Task: estimate the DFT-HSE06 result for LiInS2 (lithium thioindate) (Pna2_1).
Answer: calculated band gap 3.32 eV
In the lab, it shows a band gap of 3.57 eV (orthorhombic).

Task: estimate the r2SCANh result for LiFeTiO4 (Imma).
Answer: calculated band gap 2.62 eV

Task: estimate the DD-r2SCANH with spin-orbit coupling result for Sr6YAl(BO3)6 (R-3).
Answer: calculated band gap 8.70 eV

Q: What does DFT-HSE06 give for Rb3AgPb4 (Pmmn)?
A: The calculated band gap is 0.60 eV.

Task: estimate the DFT-r2SCAN result for AlB2-type chromium diboride (P6/mmm).
Answer: calculated band gap 0.00 eV
As measured, it has a band gap of 0 eV (a metal, no gap).

Q: What does r2SCAN+rVV10 give for La3TiO (Pm-3m)?
A: The calculated band gap is 0.00 eV.

Task: estimate the r2SCAN+rVV10 result for LaAsO4 (P21/c).
Answer: calculated band gap 4.22 eV

Q: What does DFT-r2SCAN give for Ni3AlO6 (P-3m1)?
A: The calculated band gap is 0.00 eV.

Q: What does DFT-r2SCAN give for BaNi5Ge3 (Cmcm)?
A: The calculated band gap is 0.00 eV.

Q: What does DFT-HSE06 give for PbNb2O6 (lead metaniobate) (C2/m)?
A: The calculated band gap is 3.71 eV.

Task: estimate the DFT-HSE06 result for RbSnTe2 (I4/mcm).
Answer: calculated band gap 0.00 eV

Task: estimate the DFT-HSE06 result for DyBiSe3 (Pnma) (remark: 4f levels left out).
Answer: calculated band gap 1.78 eV

Q: What does DFT-HSE06 give for CdAu2SnTe2Se2 (C2)?
A: The calculated band gap is 1.70 eV.

Task: estimate the DFT-r2SCAN result for Sr6YRh(BO3)6 (R-3).
Answer: calculated band gap 2.80 eV

Task: estimate the G0W0 with spin-orbit coupling result for YBi2TaO7 (Imma).
Answer: calculated band gap 2.97 eV

Task: estimate the r2SCAN+rVV10 result for Ag2CdGeTeS3 (Cm).
Answer: calculated band gap 0.54 eV

Task: estimate the DFT-HSE06 result for VMo12Si23 (P1).
Answer: calculated band gap 0.00 eV

Q: What does DFT-HSE06 give for Cu2ZnSnTeSe3 (P1)?
A: The calculated band gap is 0.75 eV.

Task: estimate the r2SCAN+U result for CrIrO4 (Cmmm).
Answer: calculated band gap 0.00 eV

Q: What does DFT-HSE06 give for InGa7Sb8 (F-43m)?
A: The calculated band gap is 0.62 eV.

Q: What does DFT-r2SCAN give for Bi2SiO5 (bismuth metasilicate) (Cmcm)?
A: The calculated band gap is 3.30 eV.

Task: estimate the DFT-HSE06 result for TeO2 (tellurium dioxide) (P2_12_12_1).
Answer: calculated band gap 4.26 eV
In the lab, TeO2 (amorphous) shows an optical gap of 3.79 eV (bulk glass).

Task: estimate the DFT-r2SCAN result for La3AlO6 (R-3).
Answer: calculated band gap 4.30 eV

Q: What does DFT-HSE06 give for HfGeO4 (hafnium germanate) (I4_1/amd)?
A: The calculated band gap is 6.26 eV.